1. HfSiTe in P4/nmm: DFT (LDA) density of states within about 0.2 eV of the Fermi level 0.177 states/eV per atom
2. monoclinic PdSeTe in C2/m, uniaxial strain ε = -1.5% along [010]: PET-OMat-S (machine-learned potential) volume 22.8 Å³ per atom
3. orthorhombic AlGa2In3Sb6 in C222: PET-OMAD-S (machine-learned potential) volume 31.6 Å³ per atom
4. MoCo2Al in P4/mmm: DFT-PBE resistivity times mean free path, ρλ (mean over directions) 13.16 10⁻¹⁶ Ω m², resistivity times mean free path, ρλ (in the basal plane) 12.55 10⁻¹⁶ Ω m², resistivity times mean free path, ρλ (along c) 14.58 10⁻¹⁶ Ω m², Poisson's ratio (Hill average) 0.251, longitudinal speed of sound in a polycrystal 6.907 km/s, transverse speed of sound in a polycrystal 3.985 km/s
5. trigonal AlN2Y in P3m1: PET-OMat-S (machine-learned potential) (remark: without LO-TO splitting) highest zone-center phonon 737 cm⁻¹
6. hexagonal Co6LaSn4Y in P6/mmm: DFT (r2SCAN) (remark: doubtful: it includes the strain energy of another functional's geometry) formation energy -0.02 eV per atom
7. monoclinic Ge4S3Se in Pm: rev-vdW-DF2 lattice constant a 4.323 Å, lattice constant b 3.736 Å, lattice constant c 10.66 Å, density 4.491 g/cm³, mean distance to the nearest neighbour 2.471 Å, β of the conventional cell 90.19 °
8. α-quartz germanium oxide: DFT-PBEsol formation energy -1.63 eV per atom; vs experiment: formation enthalpy = -552.3 kJ/mol (hexagonal, 298 K)
9. L21 AlRu2Ta: DFT-PBE density 11.51 g/cm³, mean distance to the nearest neighbour 2.678 Å, lattice constant a 6.185 Å, mean distance from the Ta site to its 8 nearest neighbours 2.678 Å; vs experiment: a = 6.13 Å (powder X-ray diffraction)
10. tetragonal AsGeLa in I-4m2: MACE-MPA-0 (machine-learned potential) lowest optical phonon at the zone centre (negative if imaginary) 35.87 cm⁻¹
11. rhombohedral magnesium metal in R-3m: PBE+D3 density of states within about 0.2 eV of the Fermi level 0.343 states/eV per atom, energy relative to the hcp structure 5.64 meV/atom
12. HfZr3N4 in C2/m, +1.6% uniaxial strain along [010]: DFT (r2SCAN) density of states within about 0.2 eV of the Fermi level 0.308 states/eV per atom, energy relative to the unstrained cell 3.407 meV/atom, uniaxial stress, positive in tension 5.754 GPa
13. orthorhombic Pb4SSe4Sn2Te in Amm2: MACE-MPA-0 (machine-learned potential) formation energy -0.48 eV per atom
14. trigonal Al6C10Hf3Zr3 in P3m1, pressurized to 10 GPa: DFT-PBEsol density of states within about 0.4 eV of the Fermi level 0.088 states/eV per atom
15. hexagonal GePdTi in P-62m: DFT (r2SCAN) volume 15.5 Å³ per atom; vs experiment: volume = 15.52 Å³/atom (293 K, diffraction)
16. cubic C5Sn3 in P-43m: LAK (remark: doubtful) density of states within about 0.2 eV of the Fermi level 0.079 states/eV per atom
17. In2TeSe in P4/mmm: DFT-PBEsol volume 25.0 Å³ per atom
18. tetragonal N2TiZr in P4/mmm: DFT (r2SCAN) elastic Debye temperature 771.9 K
19. monoclinic Co4Cu in Cm, uniaxial strain ε = -1% along [100]: MEAM (force field) volume 11.3 Å³ per atom
20. rock-salt lead(II) selenide, initial structure: rock salt: r2SCAN+rVV10 energy relative to the Cmcm structure -34.21 meV/atom
21. trigonal MoS8SnW2 in P3m1, uniaxial strain ε = -1% along [11-20]: r2SCAN+D3(BJ) mean transverse strain 0.207 %
22. Hg4ZnSe5 in R3m: RPBE (remark: doubtful: it includes the strain energy of another functional's geometry) formation energy -0.11 eV per atom
23. tetragonal BaOSeSr in P4/mmm, pressurized to 4 GPa: SevenNet-l3i5 (machine-learned potential) volume 25.9 Å³ per atom
24. cubic germanium(II) sulfide in F-43m: DFT (LDA) (remark: doubtful: it includes the strain energy of another functional's geometry) energy relative to the Pnma structure 406.9 meV/atom
25. trigonal Ag9BiInSn in P3m1: PET-MAD-S 1.6 (machine-learned potential) bulk modulus 71 GPa
26. NbWS4 in Cm: GFN1-xTB (tight binding) density of states within about 0.2 eV of the Fermi level 0.721 states/eV per atom
27. BiS4SbSn, isolated sheet: DFT-PBE (remark: doubtful) ionization energy 5.87 eV
28. orthorhombic Al4As3P in Amm2: GFN1-xTB (tight binding) lowest optical phonon at the zone centre (negative if imaginary) 48.88 cm⁻¹
29. Ba4Ti3O10 in Cmce: DFT (r2SCAN) lattice constant a 5.675 Å, lattice constant b 5.680 Å, lattice constant c 29.30 Å, density 5.999 g/cm³, mean distance to the nearest neighbour 2.145 Å, shortest distance from Ba to its first shell of neighbours 2.738 Å
30. tetragonal C2MoTa in P4/mmm, uniaxial strain ε = +2% along [110]: DFT-PBE volume 11.0 Å³ per atom
31. tetragonal CdCs2I6Sn in P4/m, +1.5% (100) biaxial strain: DFT-PBEsol (remark: doubtful) electron effective mass 0.37 electron masses
32. trigonal Co2IrNi in P3m1: DFT-PBE lattice constant a 2.616 Å, lattice constant c 16.37 Å, density 12.63 g/cm³, mean distance to the nearest neighbour 2.499 Å, shortest distance from Ir to its first shell of neighbours 2.603 Å, longest distance from Ir to its first shell of neighbours 2.628 Å